alpha-Ti3Au: calculated and measured properties

### Volume
| source | value | notes |
|---|---|---|
| EAM (force field) | 18.07 Å³/atom | calculated |
| DFT-PBE | 16.9 Å³/atom | calculated |
| BLYP | 17.52 Å³/atom | calculated |
| MACE-MPA-0 (machine-learned potential) | 16.82 Å³/atom | calculated |
| WC | 16.28 Å³/atom | calculated |
| revPBE | 17.24 Å³/atom | calculated |
| DFT-PBEsol | 16.23 Å³/atom | calculated |
| PW91 | 16.9 Å³/atom | calculated |
| PET-OMAD-S (machine-learned potential) | 16.2 Å³/atom | calculated |
| MS-B86bl | 16.73 Å³/atom | calculated |
| vdW-DF-cx | 16.28 Å³/atom | calculated |
| DFT-r2SCAN | 16.65 Å³/atom | calculated |
| DFT-HSE06 | 16.65 Å³/atom | calculated |
| SCAN | 16.43 Å³/atom | calculated |
| expt. | 17.83 Å³/atom | diffraction |

### Lattice constant a
| source | value | notes |
|---|---|---|
| DFT-PBEsol | 4.017 Å | calculated |
| DFT-r2SCAN | 4.054 Å | calculated |
| expt. | 4.096 Å | L1_2 |
| expt. | 4.147 Å | diffraction |